Calculated properties

| crystal | symmetry | system | method | V/N [Å³/atom] | experimental value |
|---|---|---|---|---|---|
| Cu2In2Te3S | C2 | +0.8% uniaxial strain along [001] | DFT-r2SCAN | 28 | - |
| Ga$_3$In$_3$PSb$_5$ | Pmm2, orthorhombic | - | DFT-PBEsol | 24 | - |
| Al$_2$CuO$_4$ spinel | - | +1% uniaxial strain along [111] | DFT-PBEsol | 9 | unstrained Al2CuO4 (Fd-3m): volume = 9.33 Å³/atom (diffraction) |
| Al8N4AsP3 | Cm | +1.5% uniaxial strain along [010] | DFT-HSE06 | 15 | - |
| SrSnSe2 | Pmc21 | - | vdW-DF | 32 | - |
| C10H6N4O4 | Fmmm | at 1.5 GPa | r2SCAN+D3(BJ) | 9 | C10H6N4O4 (Fmmm) at ambient pressure: volume = 9.86 Å³/atom (293 K, diffraction) |
| trigonal Nb3KRb2O9 | P3m1, no. 156 | at p = 6 GPa | PET-OMat-S+D3(BJ) (machine-learned potential) | 13 | - |
| Sn$_2$Hf$_6$As | P-62m, hexagonal | - | PET-OMat-S (machine-learned potential) | 21 | - |